Computed values

We ran strained cells' stresses (r2SCAN+rVV10) on MgCd3Sb8 (C222) (temperature: 600, bands: hse06, carriers: holes, doping: 19) and found that its longitudinal modulus, as AMSET was given it is 56 GPa.
We ran r2SCAN+rVV10 on In<sub>2</sub>CdCl<sub>6</sub> (P312) and found that its density is 3.52 g/cm³, its energy above competing phases is 20 meV/atom and its cohesive energy is 2.95 eV/atom.
We ran r2SCAN+rVV10 on CuSbTe (C2/m) and found that its shear modulus is 13 GPa and its Young's modulus is 33 GPa.
When InTi<sub>3</sub>N (Pm-3m) is calculated with r2SCAN, from the Fermi surface, the mean plasma frequency is 1.00 eV.
We ran DFT (r2SCAN) on BeSiO3 (Cc) and found that its calculated band gap is 6.34 eV.
When the (10-12) surface of Re2OsC (P-6m2) is calculated with DFT (r2SCAN), the surface energy is 3.82 J/m2.
We ran DFT (r2SCAN) on the (311) surface of Pt6Sn2B (Fm-3m) and found that its surface energy is 0.63 J/m2.
We ran r2SCAN+rVV10 on BPH<sub>4</sub> (Pmma) and found that its density is 1.27 g/cm³, its energy above competing phases is -3 meV/atom and its cohesive energy is 3.37 eV/atom.
When InBiNa<sub>2</sub>Se<sub>4</sub> (P2/c) is calculated with DFT (r2SCAN) (remark: without LO-TO splitting), the highest zone-center phonon is 210 cm-1.
We ran DFT (r2SCAN) on DyBi2O4I (P4/mmm) (remark: 4f moments left out) and found that its magnetic moment is 0.00 μB/atom.
When K2SnP2 (Ibam) is calculated with r2SCAN+rVV10, the volume is 30.9 Å³/atom.
We ran hybrid DFT (HSE06) on zinc-blende beryllium monosulfide (temperature: 300, grain: 20) and found that its lattice thermal conductivity along c at 300 K by the Boltzmann equation in HSE06 is 168.75 W/(m K).
Measurements on CuSCN (P63mc) find a band gap of 3.6 eV. When cuprous thiocyanate (P6<sub>3</sub>mc) is calculated with hybrid DFT (HSE06), the calculated band gap is 3.50 eV.
When Ti<sub>2</sub>Zr (P6/mmm) is calculated with DFT (r2SCAN), the density is 5.27 g/cm³, the energy above competing phases is 32 meV/atom, the cohesive energy is 4.97 eV/atom and the states at Fermi level is 0.80 per eV per atom.
When the (111) Ir<sub>2</sub>MgO<sub>4</sub> surface (Fd-3m) is calculated with DFT (r2SCAN), the ionization potential is 5.72 eV.
When the (0001) surface of RuSi3B4C3 (P3m1) is calculated with DFT (r2SCAN), the surface energy is 3.30 J/m2.
We ran r2SCAN+rVV10 on TiAg<sub>2</sub>S<sub>3</sub> (P31m) and found that its bulk modulus is 79 GPa.
When huntite (CaMg<sub>3</sub>C<sub>4</sub>O<sub>12</sub>) (temperature: 300) is calculated with DFT (r2SCAN), the lattice thermal conductivity along c at 300 K by the Boltzmann equation in r2SCAN is 3.10 W/(m K).
When the (012) VTaBaO<sub>6</sub> surface (Pmc2<sub>1</sub>) is calculated with r2SCAN+rVV10 (remark: may be polar), the surface energy is 0.95 J/m2.
We ran a fit to the RPA's screening (on r2SCAN's bands) on NaAlTe2 (Ibam) and found that its inverse range of the screening is 1.13 Å⁻¹.
When Mo<sub>2</sub>WSe<sub>2</sub>S<sub>4</sub> (Cmcm) is calculated with HSE06+D3, the volume is 17.4 Å³/atom.
When Zn<sub>3</sub>Ag<sub>6</sub>Cu<sub>2</sub>Si<sub>2</sub> (Pmma) is calculated with DFT (r2SCAN), the volume is 15.5 Å³/atom.
We ran DFT (r2SCAN) on the (10-11) Co<sub>3</sub>Mn<sub>3</sub>Ge<sub>2</sub>As surface (P-62m) and found that its work function is 4.37 eV.
When La<sub>3</sub>Ge<sub>4</sub>Si<sub>2</sub>N<sub>11</sub> (P4bm) is calculated with DFT (r2SCAN), the volume is 13.6 Å³/atom.
When Be<sub>2</sub>Si<sub>8</sub>C<sub>9</sub> (P-4m2) is calculated with DFT (r2SCAN), the bulk modulus is 224 GPa.
When shandite-type SnInCo<sub>3</sub>S<sub>2</sub> (temperature: 300) is calculated with DFT (r2SCAN), the lattice thermal conductivity in its best direction at 300 K by the Boltzmann equation in r2SCAN is 6.42 W/(m K), the mean lattice thermal conductivity with one isotope of each element at 300 K by the Boltzmann equation in r2SCAN is 5.58 W/(m K), the share of the heat-carrying phonons' scattering that is by four-phonon collisions at 300 K by the Boltzmann equation in r2SCAN is 11.9 %, the free path beyond which half of the heat is carried at 300 K by the Boltzmann equation in r2SCAN is 15.4 nm, the lattice thermal conductivity along a at 300 K by the Boltzmann equation in r2SCAN is 6.42 W/(m K) and the lattice thermal conductivity along b at 300 K by the Boltzmann equation in r2SCAN is 6.42 W/(m K).
We ran DFT (r2SCAN) on the (114) Al<sub>12</sub>Zn<sub>2</sub>CdNi<sub>3</sub> surface (I4<sub>1</sub>/amd) (no spin) and found that its surface energy is 1.30 J/m2.
When AgDySe<sub>2</sub> (I4<sub>1</sub>md) is calculated with r2SCAN+rVV10 (remark: 4f moments left out), the magnetic moment is 0.00 μB/atom.
We ran r2SCAN+D4 on orthorhombic germanium(II) sulfide and found that its calculated Kane energy of the transition across the least direct gap is 0.16 eV.
When Ta3ReC2 (P4mm) is calculated with DFT (r2SCAN), the spin polarisation of the current, negative for the minority spin is 0.00 %, the lowest plasma frequency of any direction is 5.29 eV, the highest plasma frequency of any direction is 5.33 eV, the resistivity times mean free path is 9.9 10⁻¹⁶ Ω m², the resistivity times mean free path, along the best axis is 9.6 10⁻¹⁶ Ω m² and the resistivity times mean free path, along the worst axis is 10.0 10⁻¹⁶ Ω m².
When wurtsalt ZrZnN<sub>2</sub> is calculated with G0W0@r2SCAN (with r2SCAN's spin-orbit coupling added), the calculated least direct gap by G0W0 with spin-orbit coupling is 3.85 eV and the calculated excess of the least direct gap over the band gap by G0W0 with spin-orbit coupling is 0.70 eV.
When AgTe<sub>7</sub> (C2) (temperature: 600, bands: hse06, carriers: electrons, doping: 19) is calculated with r2SCAN's bands fitted to HSE06's (with spin-orbit coupling), the band gap of the bands used, in HSE06 with spin-orbit coupling is 0.71 eV.